Computed values

With GGA-PBE, we obtain for Ba2 O6 Ru1 Sn1 in P4/mmm, #123 a magnetic moment of 0.19 μB per atom.
Calculations on Co1 Ge1 Pd1 in P4/nmm, #129 (in the unit cell of TiPdGe) with DFT-LDA yield a magnetic moment of 0.21 μB per atom.
Calculations on Cd1 Ni1 O3 Zn1 in Imm2, #44 with GGA-PBEsol yield a magnetic moment of 0.34 μB per atom.
With GGA-PBEsol, we obtain for sidorenkite (Na3MnCPO7) (uniaxial strain ε = +1.6% along [010]) a magnetic moment of 0.38 μB per atom.
With PBE+U, we obtain for Co1 Fe1 Nb2 O8 in Cm, #8 a magnetic moment of 0.08 μB per atom.
With vdW-DF-C09, we obtain for Bi1 La2 O6 Ru1 in R3, #146 (at a pressure of 5 GPa) a magnetic moment of 0.10 μB per atom.
With r2SCAN meta-GGA, we obtain for Al2 Cr2 Na2 O7 in Cc, #9 a magnetic moment of 0.46 μB per atom.
With GGA-PBEsol, we obtain for Cd1 Ni1 O2 in R-3m, #166 a magnetic moment of 0.00 μB per atom.
Calculations on Cd2CoWO6 in P21/c with r2SCAN meta-GGA yield a magnetic moment of 0.30 μB per atom.
Calculations on Al1 Bi2 Fe1 O6 in R3, #146 (+3% [0001] uniaxial strain, lateral dimensions fixed) with PW91 yield a magnetic moment of 0.50 μB per atom.
Experimentally, Fe3C (Pnma) has a saturation moment per atom of 1.2 μB (cementite, 291 K, average per Fe atom at 18 C). Calculations on cementite (Fe3C) in Pnma with DFT-LDA yield a magnetic moment of 1.47 μB per atom.
With PBE+U, we obtain for NiGaF5 in Cmcm a magnetic moment of 0.00 μB per atom.
Experimentally, SrRuO3 (perovskite) has a saturation moment per atom of 0.32 μB (approximate, ground state). With r2SCAN meta-GGA, we obtain for tetragonal monostrontium ruthenate in I4/mcm, #140 a magnetic moment of 0.40 μB per atom.
Experiment gives Fe0.5Ni0.5 (alloy, Fm-3m) a saturation moment per atom of 1.69 μB (experimental value quoted from Swartzendruber et al.). With GGA-PBE, we obtain for Fe1 Ni1 in R-3m, #166 a magnetic moment of 1.61 μB per atom.
With DFT-LDA, we obtain for Hf2 Nb1 O8 Ti1 in Cmm2, #35 a magnetic moment of 0.08 μB per atom.
With r2SCAN meta-GGA, we obtain for Fe1 O7 Si2 Y1 in C2, #5 a magnetic moment of 0.00 μB per atom.
Calculations on Ca1 Co2 Mn2 Zr1 in Imm2, #44 (+2% (001) biaxial strain) with r2SCAN meta-GGA (remark: doubtful: it relaxed to a cell whose proportions differ from the given one's by over 8%) yield a magnetic moment of 1.33 μB per atom.
Calculations on Cr1 F6 Fe1 Na1 in P1, #1 with PBE+U yield a magnetic moment of 0.48 μB per atom.
With DFT-LDA, we obtain for La1 O6 Rb1 Ru2 in P4/mmm, #123 a magnetic moment of 0.00 μB per atom.
Calculations on Lu5Co2In4 in Pbam with GGA-PBE yield a magnetic moment of 0.00 μB per atom.
Calculations on BaAgFeAs2 in F222 with GGA-PBEsol yield a magnetic moment of 0.00 μB per atom.
Calculations on Mn2 O6 Sc1 Y1 in P-3m1, #164 with GGA-PBEsol yield a magnetic moment of 0.78 μB per atom.
With GGA-PBE, we obtain for Nb2 O8 Ta1 V1 in P2/m, #10 (+2% [100] uniaxial strain, lateral dimensions fixed) (remark: doubtful) a magnetic moment of 0.02 μB per atom.
With HSE06 hybrid DFT, we obtain for vanadium difluoride in P42/mnm, #136 a magnetic moment of 1.00 μB per atom.
Calculations on Cr3 Li1 O8 in Pnnm, #58 with GGA-PBEsol (remark: not the ground state) yield a magnetic moment of 0.25 μB per atom.
With DFT-LDA, we obtain for hexagonal ferrous telluride (+1% [0001] uniaxial strain, lateral dimensions fixed) a magnetic moment of 1.00 μB per atom.
With DFT-LDA, we obtain for Ca3 Fe1 N3 in P63/m, #176 a magnetic moment of 0.00 μB per atom.
Calculations on Heusler FeCo2In (+3% (001) biaxial strain) with GGA-PBEsol yield a magnetic moment of 1.28 μB per atom.
With r2SCAN meta-GGA, we obtain for ilmenite TiFeO3 in R-3, #148 a magnetic moment of 0.80 μB per atom.
With LDA (VWN), we obtain for a two-dimensional structure of Mo1 Se6 Ta1 Zr1 a magnetic moment of 0.00 μB per atom.
With r2SCAN meta-GGA, we obtain for O4 Ta1 V1 in Cmmm, #65 (uniaxial strain ε = +2.4% along [001]) a magnetic moment of 0.33 μB per atom.
With GGA-PBE, we obtain for a two-dimensional structure of vanadium(IV) selenide a magnetic moment of 0.33 μB per atom.